* Ba3Mn2O8 [R-3m]: Meep, on r²SCAN with the gap of HSE06 wire-grid polarisation extinction ratio for 365 nm light 0.1 dB, optical transmission through the wire-grid polarizer (WGP) at 365 nm 96 %
* tetragonal spinel CuRh2O4: r²SCAN, with independent particles extinction coefficient κ of the film at a wavelength of 248 nm 0.67, index of refraction of the film at 248 nm 1.95
* 2H-SnS2: r²SCAN+rVV10 aa component of the lattice thermal conductivity tensor at 300 K (BTE with r2SCAN force constants) 16.15 W/m-K, κL along b at 300 K (r2SCAN, phonon BTE) 16.15 W/m-K, lattice thermal conductivity κL in the c direction at 300 K from the phonon BTE with the r2SCAN functional 2.32 W/m-K, Λ50 at 300 K (phonon BTE, r2SCAN) 65.0 nm, direction-averaged phonon thermal conductivity of the isotopically pure crystal at 300 K from the Boltzmann transport equation with r2SCAN 11.76 W/m-K, fractional four-phonon contribution to the inverse lifetime of heat-carrying phonons at 300 K from Boltzmann transport theory at the r2SCAN level 4.0 % [measured: SnS2 (P-3m1): thermal conductivity = 3.45 W/(m K) (nanostructure, 16 nm, in the basal plane, 295 K, microfabricated thermoelectric measurement platform)]
* tetragonal BaGaBi2 [No. 139]: r²SCAN, with independent particles extinction coefficient κ of the film at a wavelength of 365 nm 2.52, index of refraction of the film at 365 nm 2.35
* rhombohedral SrGa2As2O7(0001) slab [No. 155]: r²SCAN ionization potential (IP) 4.46 eV
* orthorhombic Tb2Ni2In [No. 65]: r²SCAN with the coupling to phonons r2SCAN electronic specific heat coefficient γ, including any spin-orbit correction 8.19 mJ/(mol K²)
* Hf3N [R-3c]: G0W0 from r²SCAN G0W0 electron lifetime at 2 eV 4.6 fs, single-shot GW inelastic MFP of excited electrons at 2 eV 1.3 nm, single-shot GW inelastic MFP of excited electrons at 5 eV 0.5 nm, hot-hole lifetime at 2 eV (G0W0) 2.7 fs, inelastic mean free path (IMFP) of 2 eV holes from G₀W₀ 0.7 nm
* monoclinic AlSbO3 [No. 14]: r²SCAN aa component of the lattice thermal conductivity tensor at 300 K (BTE with r2SCAN force constants) 4.60 W/m-K, κL along b at 300 K (r2SCAN, phonon BTE) 5.16 W/m-K, lattice thermal conductivity κL in the c direction at 300 K from the phonon BTE with the r2SCAN functional 3.75 W/m-K, Λ50 at 300 K (phonon BTE, r2SCAN) 26.4 nm, direction-averaged phonon thermal conductivity of the isotopically pure crystal at 300 K from the Boltzmann transport equation with r2SCAN 4.52 W/m-K, fractional four-phonon contribution to the inverse lifetime of heat-carrying phonons at 300 K from Boltzmann transport theory at the r2SCAN level 8.4 %
* monoclinic InSbO4 [No. 13]: r²SCAN bulk elastic modulus 179 GPa
* monoclinic Nb10C7 [No. 12]: r²SCAN, at 300 K with vibrations equilibrium volume at 300 K (r2SCAN + phonons) 13.11 Å3/atom
* monoclinic Sc5AsTe5 [No. 12]: Eliashberg theory (on r²SCAN's linear response, with PBEsol's spin-orbit correction) r2SCAN electronic specific heat coefficient γ, including any spin-orbit correction 13.73 mJ/(mol K²), anisotropic Migdal–Eliashberg critical temperature Tc (r²SCAN, SOC-corrected where applicable) 0.0 K, EPC constant λ (r2SCAN, SOC-corrected where applicable) 0.24, r2SCAN-based isotropic Migdal–Eliashberg critical temperature corrected for spin-orbit interaction where applicable 0.0 K, λep⟨(ħω)²⟩ 88.9 meV², ω_log (r2SCAN, with any SOC correction) 15.8 meV
* trigonal Sc2TeO6 [No. 150]: Boltzmann equation in r²SCAN fractional contribution of intermode tunnelling to κph at T = 300 K from the phonon Boltzmann equation in r2SCAN 7.41 %, max/min LTC anisotropy at 300 K (DFT-r2SCAN + BTE) 1.14, κ_lat along the lowest-conductivity axis (T = 300 K, BTE, r²SCAN) 6.90 W/m-K, average frequency-normalised phonon broadening at 300 K at the r2SCAN level 1.3 %, lattice thermal conductivity (κxx + κyy + κzz)/3 at 300 K (r2SCAN, BTE) 7.22 W/m-K